First-principles data

- Cr3N5W2 (P-6m2, hexagonal): DFT (PBEsol) volume 8.9 Å³ per atom
- parascandolaite (potassium magnesium trifluoride): SevenNet-l3i5 (machine-learned potential) volume 13.3 Å³ per atom [measured: volume = 12.70 Å³/atom (diffraction)]
- WRuIr2O8 (Cmm2), +3% uniaxial strain along [100]: PET-MAD-S 1.6 (machine-learned potential) volume 11.0 Å³ per atom
- FePt6In (P4/mmm): PET-OMat-S (machine-learned potential) volume 15.7 Å³ per atom
- Ba8Cu3Au3Zn2 (Fmm2), Fmm2 order with 25% unlike pairs: r2SCAN meta-GGA volume 34.0 Å³ per atom
- L21 Co2CrGe, (110) plane strained biaxially by -4.5%: DFT (PBEsol) volume 10.7 Å³ per atom
- YAg3Al2 (Cmmm): r2SCAN meta-GGA volume 19.0 Å³ per atom
- Ba4O5Sr (I4/m, tetragonal): rSCAN volume 20.4 Å³ per atom
- bismuth diselenide (C2/m, monoclinic), (001) plane strained biaxially by +0.75%: PET-MAD-S 1.6+D3(BJ) (machine-learned potential) volume 28.0 Å³ per atom
- yttrium monoselenide (P6_3mc, hexagonal): DFT (PBEsol) volume 30.3 Å³ per atom [measured: YSe (Fm-3m): volume = 23.19 Å³/atom (diffraction)]
- CNTiZr (R3m, rhombohedral): r2SCAN meta-GGA volume 11.2 Å³ per atom
- F6PtTa (C2/m, monoclinic), (100) plane strained biaxially by -1.2%: r²SCAN+rVV10 volume 14.4 Å³ per atom
- GeTa (F-43m, cubic): DFT (PBEsol) volume 24.1 Å³ per atom
- Fe2Hf3Se4Ti3Zr6 (P31m, trigonal), under an applied pressure of 3 GPa: r2SCAN meta-GGA volume 17.9 Å³ per atom
- molybdenum monophosphide (P-6m2, hexagonal), (11-20) plane strained biaxially by +1%: DFT (PBEsol) volume 14.3 Å³ per atom [measured: unstrained MoP (P-6m2): volume = 14.35 Å³/atom (diffraction)]
- Cd4MgSTe4 (R3m): PET-OMAD-S (machine-learned potential) volume 32.0 Å³ per atom
- C14H18Br2At2N2 (P-1, triclinic), under uniaxial strain of -0.75% in the [100] direction: HSE06 hybrid DFT volume 15.2 Å³ per atom
- GeK2PbSe4Sn (Cm, monoclinic): r2SCAN meta-GGA volume 29.7 Å³ per atom
- CdKLiO2 (C2/m, monoclinic): r2SCAN meta-GGA volume 15.3 Å³ per atom
- CoGaRhTi (I-4m2, tetragonal): PET-OMat-S (machine-learned potential) volume 13.5 Å³ per atom
- HfIr2Sc (P4_2/mmc, tetragonal), under uniaxial strain of +2.4% in the [100] direction: DFT (PBEsol) volume 16.7 Å³ per atom
- MoSe3Te3Zr2 (P3m1, trigonal): rev-vdW-DF2 volume 25.6 Å³ per atom
- CuNbMo14 (Cmmm): r2SCAN meta-GGA volume 15.6 Å³ per atom
- CdZnPbSe4 (I-4): PET-OMat-S (machine-learned potential) volume 29.4 Å³ per atom
- Ba3Cd4Ge2 (C2/m): PET-MAD-S 1.6 (machine-learned potential) volume 31.5 Å³ per atom
- Co5NbTi4 (P4/mmm, tetragonal), under an applied pressure of 12 GPa: MACE-MPA-0 (machine-learned potential) volume 12.6 Å³ per atom
- Zr4Ta2SiC4 (C2/m), at 8 GPa: r2SCAN meta-GGA volume 14.0 Å³ per atom
- Ge2Pd5Sr (Immm, orthorhombic), (001) plane strained biaxially by +3.6%: r2SCAN meta-GGA volume 18.5 Å³ per atom
- Bi2TeO6 (Aea2): r2SCAN meta-GGA volume 13.5 Å³ per atom
- Na4SeO5 (I4): HSE06 hybrid DFT volume 12.4 Å³ per atom
- CsKPdSe2 (Imm2, orthorhombic): HSE06 hybrid DFT volume 30.5 Å³ per atom
- nickel trialuminide (Pmmm, orthorhombic), (010) plane strained biaxially by -2.4%: r2SCAN meta-GGA volume 13.4 Å³ per atom